GFN1-xTB (tight binding) run on trigonal In2Ga3AlN6 (P3m1) finished: elastic modulus C44 = 31.50 GPa, isotropic Poisson ratio (VRH) = 0.309, Vickers hardness (empirical model) = 6.028 GPa, longitudinal acoustic velocity (polycrystalline average) = 5.187 km s⁻¹, isotropic aggregate VS = 2.728 km s⁻¹, Debye temperature derived from elastic moduli = 375.2 K
PET-MAD-S 1.6 (machine-learned potential) run on rhombohedral Zn5STe4 (R3m) finished: elastic modulus C44 = 22.99 GPa, isotropic Poisson ratio (VRH) = 0.285, longitudinal acoustic velocity (polycrystalline average) = 3.957 km s⁻¹, isotropic aggregate VS = 2.171 km s⁻¹, Debye temperature derived from elastic moduli = 241.1 K
PET-OMAD-S (machine-learned potential) run on hcp Ag (P63/mmc) finished: elastic modulus C44 = 35.34 GPa
PBE+D3 run on wurtzite InSb finished: elastic modulus C44 = 16.36 GPa, isotropic Poisson ratio (VRH) = 0.294, Vickers hardness (empirical model) = 3.042 GPa, longitudinal acoustic velocity (polycrystalline average) = 3.515 km s⁻¹, isotropic aggregate VS = 1.899 km s⁻¹, Debye temperature derived from elastic moduli = 192.6 K; vs measured: InSb (F-43m): Poisson's ratio 0.298 (isotropic average of measured elastic constants), longitudinal speed of sound 3.59 km/s (293 K), transverse speed of sound 1.91 km/s (293 K), Debye temperature 200 K (calorimetric, limit at 0 K); InSb (zincblende, F-43m): Knoop hardness 223 kgf/mm² (300 K)
PET-MAD-S 1.6 (machine-learned potential) run on trigonal SnGePb4 (P3m1) finished: elastic modulus C44 = 12.56 GPa, isotropic Poisson ratio (VRH) = 0.329, longitudinal acoustic velocity (polycrystalline average) = 2.740 km s⁻¹, isotropic aggregate VS = 1.383 km s⁻¹, Debye temperature derived from elastic moduli = 138.2 K
SevenNet-l3i5 (machine-learned potential) run on ScInAl2O6 (R3) finished: elastic modulus C44 = 87.18 GPa, isotropic Poisson ratio (VRH) = 0.275, longitudinal acoustic velocity (polycrystalline average) = 7.708 km s⁻¹, isotropic aggregate VS = 4.294 km s⁻¹, Debye temperature derived from elastic moduli = 654.1 K
PET-MAD-S 1.6+D3(BJ) (machine-learned potential) run on trigonal InGa3S4 (P3m1) finished: elastic modulus C44 = 11.05 GPa, isotropic Poisson ratio (VRH) = 0.261
DFT-PBEsol run on rock-salt SnC finished: elastic modulus C44 = 124.1 GPa, isotropic Poisson ratio (VRH) = 0.209, longitudinal acoustic velocity (polycrystalline average) = 6.015 km s⁻¹, isotropic aggregate VS = 3.648 km s⁻¹, Debye temperature derived from elastic moduli = 506.7 K
DFT-PBE run on fcc Au finished: elastic modulus C44 = 27.48 GPa, isotropic Poisson ratio (VRH) = 0.435, longitudinal acoustic velocity (polycrystalline average) = 3.018 km s⁻¹, isotropic aggregate VS = 1.023 km s⁻¹, Debye temperature derived from elastic moduli = 132.4 K; vs measured: C44 42.4 GPa (single crystal, 300 K), Poisson's ratio 0.42, longitudinal speed of sound 3240 m/s (293 K, hard-drawn), transverse speed of sound 1200 m/s (293 K, hard-drawn), Debye temperature 165 K (fcc)
DFT-PBEsol run on δ-HfN finished: elastic modulus C44 = 126.5 GPa, isotropic Poisson ratio (VRH) = 0.254, longitudinal acoustic velocity (polycrystalline average) = 6.093 km s⁻¹, isotropic aggregate VS = 3.500 km s⁻¹, Debye temperature derived from elastic moduli = 515.5 K; vs measured: C44 150 GPa (rock salt), Poisson's ratio 0.25 (cubic), Debye temperature 421 K (calorimetric)
DFT (LDA) run on trigonal Al2NP (P3m1) finished: elastic modulus C44 = 50.25 GPa, isotropic Poisson ratio (VRH) = 0.292, Vickers hardness (empirical model) = 8.846 GPa, longitudinal acoustic velocity (polycrystalline average) = 8.449 km s⁻¹, isotropic aggregate VS = 4.576 km s⁻¹, Debye temperature derived from elastic moduli = 620.9 K
PET-OMat-S (machine-learned potential) run on rhombohedral Sc2Ni2SnTe (R3m) finished: elastic modulus C44 = 61.52 GPa
PET-OMat-S (machine-learned potential) run on trigonal GeSi7C8 (P3m1) finished: elastic modulus C44 = 151.2 GPa
DFT-r2SCAN run on fcc Pt finished: elastic modulus C44 = 57.23 GPa, isotropic Poisson ratio (VRH) = 0.412, longitudinal acoustic velocity (polycrystalline average) = 4.027 km s⁻¹, isotropic aggregate VS = 1.560 km s⁻¹, Debye temperature derived from elastic moduli = 212.0 K; vs measured: C44 76.5 GPa (fcc), Poisson's ratio 0.39 (298 K, annealed), longitudinal speed of sound 3.96 km/s (polycrystal, 293 K), transverse speed of sound 1730 m/s (293 K), Debye temperature 240 K (calorimetric, low-temperature limit)
PET-OMAD-S (machine-learned potential) run on tetragonal SrMgSi (P4/nmm) finished: elastic modulus C44 = 30.98 GPa, isotropic Poisson ratio (VRH) = 0.196, longitudinal acoustic velocity (polycrystalline average) = 5.264 km s⁻¹, isotropic aggregate VS = 3.238 km s⁻¹, Debye temperature derived from elastic moduli = 363.4 K
PET-OMAD-S (machine-learned potential) run on trigonal In2AlN3 (P3m1) finished: elastic modulus C44 = 50.30 GPa, isotropic Poisson ratio (VRH) = 0.320, Vickers hardness (empirical model) = 9.126 GPa, longitudinal acoustic velocity (polycrystalline average) = 6.175 km s⁻¹, isotropic aggregate VS = 3.175 km s⁻¹, Debye temperature derived from elastic moduli = 441.5 K